DFT results

orthorhombic Hf₅NbPd₄Al₆ (No. 38) | DFT-r2SCAN | mass density 9.072 g/cm^3 | avg. NN distance rNN 2.744 angstrom | a-axis lattice constant 6.510 angstrom | b 12.40 angstrom | c lattice constant 7.134 angstrom | average distance d_avg from Hf to the 12 nearest atoms 2.962 angstrom
YIr3AlB (P63/mmc) | DFT-r2SCAN | mass density 12.76 g/cm^3 | avg. NN distance rNN 2.497 angstrom | a-axis lattice constant 5.496 angstrom | c lattice constant 6.999 angstrom | average distance d_avg from B to the 6 nearest atoms 2.362 angstrom | average distance d_avg from Al to the 6 nearest atoms 2.362 angstrom
monoclinic SnGeIn₄Te₈ (No. 10) | r2SCAN+rVV10 | mass density 6.418 g/cm^3 | avg. NN distance rNN 2.924 angstrom | a-axis lattice constant 7.387 angstrom | b 4.297 angstrom | c lattice constant 13.85 angstrom | ∠(a, c) of the conventional cell 100.4 deg
KNa7O4 (Imm2) | DFT-HSE06 | mass density 2.089 g/cm^3 | avg. NN distance rNN 2.300 angstrom | a-axis lattice constant 7.315 angstrom | b 7.399 angstrom | c lattice constant 7.754 angstrom | average distance d_avg from K to the 3 nearest atoms 2.547 angstrom
monoclinic SrMg₅O₆ (No. 12) | DFT-HSE06 | mass density 3.955 g/cm^3 | avg. NN distance rNN 2.065 angstrom | a-axis lattice constant 5.396 angstrom | b 9.384 angstrom | c lattice constant 5.365 angstrom | ∠(a, c) of the conventional cell 109.4 deg
tetragonal La₂BiSbO₈ (No. 82) | DFT-HSE06 | mass density 6.977 g/cm^3 | avg. NN distance rNN 2.034 angstrom | a-axis lattice constant 5.471 angstrom | c lattice constant 11.71 angstrom | average distance d_avg from Bi to the 4 nearest atoms 1.996 angstrom | average distance d_avg from Sb to the 4 nearest atoms 1.896 angstrom
tetragonal Zr₂TiFe₂Cu (No. 139) | DFT-r2SCAN | mass density 7.343 g/cm^3 | avg. NN distance rNN 2.658 angstrom | a-axis lattice constant 4.374 angstrom | c lattice constant 19.18 angstrom | average distance d_avg from Zr to the 8 nearest atoms 2.713 angstrom | average distance d_avg from Ti to the 8 nearest atoms 2.703 angstrom
triclinic In₆Te₃SeS₄ (No. 1) | DFT-r2SCAN | mass density 5.812 g/cm^3 | avg. NN distance rNN 2.724 angstrom | a-axis lattice constant 6.865 angstrom | b 7.978 angstrom | c lattice constant 8.080 angstrom | average distance d_avg from Se to the 4 nearest atoms 2.807 angstrom
trigonal Hf₃Zr₂WSi₆C₁₂ (No. 157) | DFT-r2SCAN | mass density 6.508 g/cm^3 | avg. NN distance rNN 1.971 angstrom | a-axis lattice constant 5.703 angstrom | c lattice constant 11.00 angstrom | average distance d_avg from Zr to the 4 nearest atoms 2.166 angstrom | average distance d_avg from W to the 4 nearest atoms 1.969 angstrom
monoclinic MgTl₂SiTeSe₃ (No. 8) | DFT-r2SCAN | mass density 5.965 g/cm^3 | avg. NN distance rNN 2.599 angstrom | a-axis lattice constant 6.639 angstrom | b 11.90 angstrom | c lattice constant 6.609 angstrom | ∠(a, c) of the conventional cell 118.3 deg
BaSrCa2Cu2N2 (Amm2) | DFT-r2SCAN | mass density 4.251 g/cm^3 | avg. NN distance rNN 2.504 angstrom | a-axis lattice constant 4.712 angstrom | b 3.807 angstrom | c lattice constant 20.05 angstrom | average distance d_avg from Sr to the 2 nearest atoms 2.615 angstrom
orthorhombic BaSrIrO₄ (No. 63) | DFT-r2SCAN | mass density 7.755 g/cm^3 | avg. NN distance rNN 2.171 angstrom | a-axis lattice constant 5.624 angstrom | b 13.02 angstrom | c lattice constant 5.629 angstrom | average distance d_avg from Ba to the 9 nearest atoms 2.769 angstrom
MoW2Ge3Si3 (Amm2) | DFT-r2SCAN | mass density 9.939 g/cm^3 | avg. NN distance rNN 2.611 angstrom | a-axis lattice constant 4.621 angstrom | b 13.87 angstrom | c lattice constant 7.986 angstrom | average distance d_avg from W to the 10 nearest atoms 2.661 angstrom
orthorhombic SrSnZnSb₂ (No. 36) | DFT-r2SCAN | mass density 5.721 g/cm^3 | avg. NN distance rNN 2.930 angstrom | a-axis lattice constant 4.723 angstrom | b 17.25 angstrom | c lattice constant 7.343 angstrom | average distance d_avg from Sr to the 11 nearest atoms 3.624 angstrom
VW3Rh8 (C2/m) | DFT-r2SCAN | mass density 13.87 g/cm^3 | avg. NN distance rNN 2.656 angstrom | a-axis lattice constant 7.760 angstrom | b 7.760 angstrom | c lattice constant 5.994 angstrom | ∠(a, c) of the conventional cell 108.9 deg
Y3ScAl4 (Im-3m) | DFT-r2SCAN | mass density 3.894 g/cm^3 | avg. NN distance rNN 3.074 angstrom | a-axis lattice constant 7.100 angstrom | average distance d_avg from Y to the 8 nearest atoms 3.074 angstrom | average distance d_avg from Sc to the 8 nearest atoms 3.074 angstrom
tetragonal CrFePd₂Pt₄ (No. 123) | DFT-r2SCAN | mass density 15.55 g/cm^3 | avg. NN distance rNN 2.740 angstrom | a-axis lattice constant 5.497 angstrom | c lattice constant 3.892 angstrom | average distance d_avg from Pt to the 12 nearest atoms 2.750 angstrom | average distance d_avg from Pd to the 12 nearest atoms 2.750 angstrom
NbMoN2 (P-31m) | DFT-r2SCAN | mass density 8.666 g/cm^3 | avg. NN distance rNN 2.198 angstrom | a-axis lattice constant 5.008 angstrom | c lattice constant 5.740 angstrom | average distance d_avg from Mo to the 6 nearest atoms 2.200 angstrom | average distance d_avg from Nb to the 6 nearest atoms 2.203 angstrom
Mo2Sn3Te10 (C2/m) | DFT-PBEsol | mass density 7.150 g/cm^3 | avg. NN distance rNN 2.787 angstrom | a-axis lattice constant 14.91 angstrom | b 3.691 angstrom | c lattice constant 15.86 angstrom | ∠(a, c) of the conventional cell 103.8 deg
gamma-silver tungsten oxide (No. 227) | DFT-HSE06 | mass density 7.328 g/cm^3 | avg. NN distance rNN 1.994 angstrom | a-axis lattice constant 9.437 angstrom | average distance d_avg from W to the 4 nearest atoms 1.785 angstrom [experimental value: a = 9.35 Å (powder); Ag2WO4 (high-temperature, Pnn2): density 7.88 g/cm³]
monoclinic Ba₄Si₃Ge₉ (No. 8) | DFT-PBEsol | mass density 5.854 g/cm^3 | avg. NN distance rNN 2.721 angstrom | a-axis lattice constant 10.69 angstrom | b 10.71 angstrom | c lattice constant 8.313 angstrom | ∠(a, c) of the conventional cell 129.9 deg
tetragonal Al₄AsSb₃ (No. 121) | DFT-r2SCAN | mass density 4.101 g/cm^3 | avg. NN distance rNN 2.558 angstrom | a-axis lattice constant 6.057 angstrom | c lattice constant 12.10 angstrom | average distance d_avg from Al to the 4 nearest atoms 2.624 angstrom
Ga2SiSe (I-42d) | DFT-HSE06 | mass density 4.420 g/cm^3 | avg. NN distance rNN 2.429 angstrom | a-axis lattice constant 5.679 angstrom | c lattice constant 11.48 angstrom | average distance d_avg from Se to the 4 nearest atoms 2.556 angstrom
monoclinic Fe₃Co₂Ni₃B₄ (No. 8) | DFT-PBEsol | mass density 8.175 g/cm^3 | avg. NN distance rNN 2.094 angstrom | a-axis lattice constant 6.992 angstrom | b 4.185 angstrom | c lattice constant 7.006 angstrom | ∠(a, c) of the conventional cell 90.19 deg